C11H11BF2O3S (P-1); HSE06; calculated minimum direct band gap: 3.10 eV; calculated band gap with SOC: 3.00 eV
Mg3SeS2 (Immm); HSE06; calculated minimum direct band gap: 3.22 eV; calculated band gap with SOC: 3.18 eV
Ti2CoRhAs2 (Pm); HSE06; calculated minimum direct band gap: 1.47 eV; calculated band gap with SOC: 1.29 eV
Sr2SbI (R-3m); HSE06; calculated minimum direct band gap: 2.01 eV; calculated band gap with SOC: 1.52 eV; calculated minimum direct band gap with spin-orbit coupling: 1.86 eV
antimony sulfide iodide (Pnma); HSE06; calculated minimum direct band gap: 2.27 eV; calculated band gap with SOC: 1.85 eV; calculated minimum direct band gap with spin-orbit coupling: 2.04 eV; vs lab value: smallest direct gap = 1.88 eV (paraelectric, along c, 298 K, E parallel to c, absorption edge), band gap = 1.88 eV
Tl3UI2F6 (C2/m); r²SCAN+U; calculated minimum direct band gap: 1.28 eV; calculated band gap with SOC: 0.92 eV
SmSbO4 (P21/c); HSE06 (remark: 4f levels left out); calculated minimum direct band gap: 4.28 eV; calculated band gap with SOC: 4.24 eV; calculated minimum direct band gap with spin-orbit coupling: 4.27 eV
Ra2Cr2Ti4O13 (C2/m); r²SCAN+U; calculated minimum direct band gap: 2.47 eV; calculated band gap with SOC: 2.45 eV
ordered Mg0.25Hg0.75S (P-43m); HSE06; calculated minimum direct band gap: 1.37 eV; calculated band gap with SOC: 1.36 eV; calculated minimum direct band gap with spin-orbit coupling: 1.36 eV
Tl2In3I5 (C2/m); HSE06; calculated minimum direct band gap: 1.86 eV; calculated band gap with SOC: 1.70 eV; calculated minimum direct band gap with spin-orbit coupling: 1.70 eV
RbV4S8 (C2/m); HSE06; calculated minimum direct band gap: 0.43 eV
Tl2CeU3O12 (R-3m); HSE06; calculated minimum direct band gap: 3.54 eV; calculated band gap with SOC: 3.15 eV; calculated minimum direct band gap with spin-orbit coupling: 3.19 eV
Rb2Se2 (P-62m); GW (G0W0 from r²SCAN); calculated minimum direct band gap: 3.53 eV; quasiparticle residue at the top of the valence band: 0.79; quasiparticle residue at the bottom of the conduction band: 0.81; calculated band gap with SOC: 3.09 eV; calculated minimum direct band gap with spin-orbit coupling: 3.43 eV
SrIn2TiF8 (P2/m); HSE06; calculated minimum direct band gap: 2.11 eV; calculated band gap with SOC: 1.97 eV
CsHIF (Cm); HSE06; calculated minimum direct band gap: 5.28 eV; calculated band gap with SOC: 5.00 eV; calculated minimum direct band gap with spin-orbit coupling: 5.00 eV
Ca2ZnOsO6 (P2_1/c); HSE06; calculated minimum direct band gap: 1.07 eV
Cs2AgAmI6 (Fm-3m); HSE06; calculated minimum direct band gap: 1.13 eV
NaLi3CoTeO6 (C2); HSE06; calculated minimum direct band gap: 3.90 eV; calculated band gap with SOC: 3.86 eV
CaCrSi2O6 (Pbca); HSE06; calculated minimum direct band gap: 3.99 eV
NaFeP2O8 (P-1); HSE06; calculated minimum direct band gap: 3.99 eV
NiTi4(PO4)6 (R-3); HSE06; calculated minimum direct band gap: 4.34 eV
CsK2ScF6 (P21/c); HSE06; calculated minimum direct band gap: 8.51 eV; calculated band gap with SOC: 8.39 eV
KV2AsO8 (C2/m); HSE06; calculated minimum direct band gap: 4.40 eV; calculated band gap with SOC: 4.06 eV
calcium pyrotantalate (Cmc2_1); HSE06; calculated minimum direct band gap: 4.72 eV; calculated band gap with SOC: 4.57 eV; calculated minimum direct band gap with spin-orbit coupling: 4.70 eV
Ba2NpVS6 (C2/m); HSE06; calculated minimum direct band gap: 1.09 eV
C5H3CuIN3S (P2_1/c); HSE06; calculated minimum direct band gap: 2.44 eV; calculated band gap with SOC: 2.39 eV; calculated minimum direct band gap with spin-orbit coupling: 2.43 eV
CePuCl6 (P-6); HSE06; calculated minimum direct band gap: 3.43 eV
ordered Cs0.5Na0.5GaI4 (R-3); r²SCAN+rVV10; calculated minimum direct band gap: 3.16 eV; calculated band gap with SOC: 2.80 eV
BaSrZnN2 (I4mm); HSE06; calculated minimum direct band gap: 1.58 eV; calculated band gap with SOC: 1.49 eV
CdIr2S4 (Fd-3m); HSE06; calculated minimum direct band gap: 2.21 eV; calculated band gap with SOC: 2.14 eV; calculated minimum direct band gap with spin-orbit coupling: 2.17 eV
K4Er(P3O9)2Cl·3H2O (P6_3/m); r²SCAN (remark: 4f levels left out); calculated minimum direct band gap: 5.60 eV
Na3ThBr7 (Cm); HSE06; calculated minimum direct band gap: 4.91 eV; calculated band gap with SOC: 4.83 eV; calculated minimum direct band gap with spin-orbit coupling: 4.83 eV